crystal & symmetry & case & method & volume [A^3/atom] & observed \\
\hline
Ba$_{2}$LaNbO$_{6}$ & C2/m & -1.2% isotropic strain within the (001) plane & PET-OMAD-S (machine-learned potential) & 15.9 & unstrained Ba2LaNbO6 (C2/m): volume = 16.10 Å³/atom (diffraction) \\